Computed values

Cu3TaTeSe2S (Cm); r²SCAN; NLO coefficient d_powder: 11.7 pm/V; largest nonlinear optical coefficient d with fundamental and second harmonic polarised in the same direction: 18.3 pm/V; Miller coefficient: 0.057 pm/V
Y2Be2SiO7 (P-421m); r²SCAN; NLO coefficient d_powder: 0.39 pm/V; largest nonlinear optical coefficient d with fundamental and second harmonic polarised in the same direction: 0.53 pm/V; Miller coefficient: 0.028 pm/V
orthorhombic Ca₃GeSe₄ (Pmm2, orthorhombic); r²SCAN; NLO coefficient d_powder: 144 pm/V; largest nonlinear optical coefficient d with fundamental and second harmonic polarised in the same direction: 254 pm/V; Miller coefficient: 0.463 pm/V
orthorhombic C₃H₅NO₂SZn (P2₁2₁2₁, orthorhombic); r²SCAN; NLO coefficient d_powder: 0.41 pm/V; largest nonlinear optical coefficient d with fundamental and second harmonic polarised in the same direction: 0.56 pm/V; Miller coefficient: 0.039 pm/V
orthorhombic VMg₂N₃ (Cmc2₁, orthorhombic); r²SCAN; NLO coefficient d_powder: 12.0 pm/V; largest nonlinear optical coefficient d with fundamental and second harmonic polarised in the same direction: 25.4 pm/V; Miller coefficient: 0.116 pm/V
orthorhombic WCaSr₂N₄ (Pmn2₁, orthorhombic); r²SCAN; NLO coefficient d_powder: 4.83 pm/V; largest nonlinear optical coefficient d with fundamental and second harmonic polarised in the same direction: 7.65 pm/V; Miller coefficient: 0.101 pm/V
huntite-type DyAl₃B₄O₁₂; r²SCAN; NLO coefficient d_powder: 1.25 pm/V; largest nonlinear optical coefficient d with fundamental and second harmonic polarised in the same direction: 1.81 pm/V; Miller coefficient: 0.138 pm/V
orthorhombic MgAg₂GeS₄ (Pmn2₁, orthorhombic); r²SCAN; NLO coefficient d_powder: 7.01 pm/V; largest nonlinear optical coefficient d with fundamental and second harmonic polarised in the same direction: 15.8 pm/V; Miller coefficient: 0.072 pm/V
cubic Hg₃Te₂Cl₂ (I2₁3, cubic); r²SCAN; NLO coefficient d_powder: 2.10 pm/V; largest nonlinear optical coefficient d with fundamental and second harmonic polarised in the same direction: 2.87 pm/V; RI: 2.613; Miller coefficient: 0.011 pm/V; vs experimental value: refractive index = 2.68 (at 700 nm, measured dispersion)
monoclinic Ta₂SnO₆ (C2/c, monoclinic); r²SCAN; NLO coefficient d_powder: 0.00 pm/V; largest nonlinear optical coefficient d with fundamental and second harmonic polarised in the same direction: 0.00 pm/V
monoclinic Mo₂CaO₇ (P2₁, monoclinic); r²SCAN; NLO coefficient d_powder: 0.26 pm/V; largest nonlinear optical coefficient d with fundamental and second harmonic polarised in the same direction: 0.46 pm/V; Miller coefficient: 0.046 pm/V
monoclinic WV₂O₈ (Cm, monoclinic); r²SCAN; NLO coefficient d_powder: 5.75 pm/V; largest nonlinear optical coefficient d with fundamental and second harmonic polarised in the same direction: 9.03 pm/V; Miller coefficient: 0.069 pm/V